First-principles data

compound, space group, system, theory, remark, magnetic moment per atom [μB/atom], expt.
LuMn2Sn2, I4/mmm, -1.5% equibiaxial strain in (100), HISS, not the ground state, 0.00, -
rhombohedral LaFeO3, -, -2% uniaxial strain parallel to [11-20], LDA, -, 0.78, "unstrained LaFeO3 (orthorhombic perovskite, Pnma): saturation moment per atom 0.0088 μB (single crystal, in a saturating field, weak ferromagnetic moment of canted antiferromagnet)"
MnRhCoGe, F-43m, -1% uniaxial strain parallel to [111], LDA, -, 1.24, "MnRhCoGe (LiMgPdSn-type (Y-type) cubic Heusler, F-43m): saturation moment per atom 1.225 μB (5 K, vibrating sample magnetometry up to 50 kOe)"
UPb3, P4/mmm, -, PBEsol, -, 0.00, -
NiAg2CuO4, P2/m, -, PBEsol, -, 0.09, -
Mn3Pd4In, I4/mmm, -, PBEsol, not the ground state, 1.62, -
TaTi2, Fd-3m, -, r2SCAN+SOC, -, 0.65, -
Fe3PtNi4, Pmmm, -, r2SCAN, -, 1.50, -
FeB-type MnB, Pnma, spins 90° spiral, PBEsol, -, 0.00, MnB (Pnma): saturation moment per atom 0.96 μB (extrapolated to 0 K)
AgMnSnSe4, Imma, -, r2SCAN, -, 0.56, -
Sr2CuP2O8, C2/m, -, r2SCAN, doubtful: two programs disagree under PBEsol, 0.08, -
TaOsAgO6, P312, -, r2SCAN+rVV10, -, 0.22, -
PbMn2F6, P-31m, alternating spin-up and spin-down (0001) planes, LAK, -, 0.00, -
Pt3Ni3Cd2, Pmmm, -, mBEEF, -, 0.33, -
RbCrSe2O8, P-3, 120° spin spiral, HSE06, -, 0.00, -
Zr4Fe2IrRh, P4/mmm, -, r2SCAN, -, 0.27, -
Ca3CoNb2O9, P-3m1, -, optB86b-vdW, -, 0.07, -
Mn2Co4AlGe, P4/mmm, +3% uniaxial strain along [001], WC, -, 1.13, -
TlFeF6, R-3, -, PBEsol, -, 0.62, -
TiBi2FeO6, R-3, -1.5% equibiaxial strain in (0001), r2SCAN, -, 0.40, -
CoMn, P3m1, -, PBEsol, -, 0.56, -
Cr3WTi2C6, C2/m, -4.5% axial strain along [010] at fixed cross-section, BEEF-vdW, -, 0.33, -
TbTeF, P4/nmm, -, MS-B86bl, -, 1.99, -
C12H11Cl3CoN6, P-1, at 0.5 GPa, OFR2, -, 0.09, -